Tm3InN (Pm-3m): calculated and measured properties

Volume: calculated: r2SCAN+rVV10 20.53 Å³/atom; r2SCAN meta-GGA 20.77 Å³/atom; DFT (PBE) 21.16 Å³/atom | lab: 20.87 Å³/atom (diffraction)